According to DFT (r2SCAN), barium tetrafluoridobromate(III) (I-4) has a cell volume per atom of 17 Å³ per atom.
At the DFT (r2SCAN) level, GaInS₄Zn (I-4) shows a cell volume per atom of 23 Å³ per atom.
According to r2SCAN+rVV10, BaCuLaSTe₂ (Cmcm) has a cell volume per atom of 29 Å³ per atom.
Measurements on PrP3O9 (C2221) find a volume of 13.49 Å³/atom (diffraction). According to DFT (r2SCAN), praseodymium metaphosphate (C222₁) has a cell volume per atom of 14 Å³ per atom.
Measurements on FeF3 (Fd-3m) find a volume of 17.20 Å³/atom (diffraction). According to r2SCAN+U, pyrochlore ferric fluoride has a cell volume per atom of 17 Å³ per atom.
At the DFT (r2SCAN) level, Ag₂AsCuO₄ (P1) shows a cell volume per atom of 13 Å³ per atom.
According to r2SCAN+U, NiO₆Si₂Sr (C2/c) has a cell volume per atom of 11 Å³ per atom.
According to DFT (r2SCAN), beta-AsRh₂ has a cell volume per atom of 14 Å³ per atom.
In the lab, LiO3 (Imm2) shows a volume of 9.78 Å³/atom (diffraction). At the DFT (r2SCAN) level, lithium ozonide (Imm2) shows a cell volume per atom of 10 Å³ per atom.
At the DFT (r2SCAN) level, Fe₂OS₂Sr (Pmmn) shows a cell volume per atom of 19 Å³ per atom.
According to DFT (r2SCAN), EuKNaNbO₅ (P4/nmm) has a cell volume per atom of 15 Å³ per atom.
According to DFT (r2SCAN), RuS₈Ta₄ (P6₃/mmc) has a cell volume per atom of 18 Å³ per atom.
According to r2SCAN+rVV10, SSb₂Sn₂Te₄ (P-3m1) has a cell volume per atom of 31 Å³ per atom.
Measurements on As4BrKO6 (P6/mmm) find a volume of 17.91 Å³/atom (diffraction). At the r2SCAN+rVV10 level, As₄BrKO₆ (P6/mmm) shows a cell volume per atom of 18 Å³ per atom.
At the r2SCAN+U level, vanadyl selenite (P2₁/c) shows a cell volume per atom of 13 Å³ per atom.
At the r2SCAN+rVV10 level, HgMgP₄Sn₂ (I-4) shows a cell volume per atom of 25 Å³ per atom.
In experiments on CdSO4 (Pmn21), the volume is 12.12 Å³/atom (diffraction). According to DFT (r2SCAN), anhydrous cadmium sulfate (Cmcm) has a cell volume per atom of 13 Å³ per atom.
At the DFT (r2SCAN) level, I₆InO₁₈Rb₃ (P-1) shows a cell volume per atom of 17 Å³ per atom.
At the r2SCAN+U level, Zn2Fe3CrO8 (R-3m) shows a cell volume per atom of 11 Å³ per atom.
According to DFT (r2SCAN), Sc4Ti3O12 (P-1) has a cell volume per atom of 11 Å³ per atom.
According to DFT (r2SCAN), B₂CTh (R-3m) has a cell volume per atom of 12 Å³ per atom.
At the DFT (r2SCAN) level, diiron silicide (P-3m1) shows a cell volume per atom of 11 Å³ per atom.
According to r2SCAN+rVV10, Bi₄PbTe₇ (P-3m1) has a cell volume per atom of 35 Å³ per atom.
According to r2SCAN+rVV10, P₈Sr₅ (C2/m) has a cell volume per atom of 26 Å³ per atom.
Experiment gives Ba2FeS5Sb (Pnma) a volume of 26.59 Å³/atom (293 K, diffraction). According to r2SCAN+rVV10, Ba₂FeS₅Sb (Pnma) has a cell volume per atom of 26 Å³ per atom.
At the r2SCAN+U level, Ca₂NbO₆Ti (P2₁/m) shows a cell volume per atom of 12 Å³ per atom.
At the DFT (r2SCAN) level, MgO₆Pd₃ (Cmmm) shows a cell volume per atom of 11 Å³ per atom.
According to DFT (r2SCAN), AlPSi (R3m) has a cell volume per atom of 21 Å³ per atom.
At the DFT (r2SCAN) level, BaCa₂O₃ (P-3m1) shows a cell volume per atom of 16 Å³ per atom.
According to DFT (r2SCAN), LiSr2NH2 (Pnma) has a cell volume per atom of 17 Å³ per atom.
At the DFT (r2SCAN) level, NdNiC2 (Amm2) shows a cell volume per atom of 13 Å³ per atom.
At the DFT (r2SCAN) level, thiospinel Co₂MnS₄ shows a cell volume per atom of 16 Å³ per atom.